NiWO4 (nickel(II) tungstate) (space group P2/c, monoclinic), -1% biaxial strain in the (001) plane | r²SCAN (remark: not the ground state) | mean atomic volume: 10 A^3/atom [observed: unstrained NiWO4 (P2/c): volume 10.65 Å³/atom (diffraction)]
Zn2HgCd3Se6 (space group Cm, monoclinic) | LDA | mean atomic volume: 26 A^3/atom
BaCo2F6 (space group P-31m), +2.4% uniaxial strain along [11-20] | MACE-MPA-0 (machine-learned potential) | mean atomic volume: 17 A^3/atom
Ag4Au (space group Immm, orthorhombic) | EAM (force field) | mean atomic volume: 17 A^3/atom
Al2GaScN4 (space group P-42m, tetragonal), -1.5% uniaxial strain along [001] | WC | mean atomic volume: 12 A^3/atom
PbHfSe3Te (space group P3m1, trigonal) | vdW-DF3-opt1 | mean atomic volume: 27 A^3/atom
IrPS (space group P2_13, cubic) | HSE06 | mean atomic volume: 15 A^3/atom
CuCo2Nb (space group Fm-3m, cubic), -1.5% biaxial strain in the (001) plane | AM05 | mean atomic volume: 12 A^3/atom
Sc3SiSe2 (space group Immm) | PBEsol (remark: doubtful: it relaxed to a cell whose proportions differ from the given one's by over 8%) | mean atomic volume: 20 A^3/atom
CaNa2Cl4 (space group C2/m, monoclinic) | PBEsol | mean atomic volume: 25 A^3/atom
Cs2K2ZnP2 (space group R-3m) | WC | mean atomic volume: 37 A^3/atom
NaLaAuAs (space group F-43m) | PET-OMat-S (machine-learned potential) | mean atomic volume: 25 A^3/atom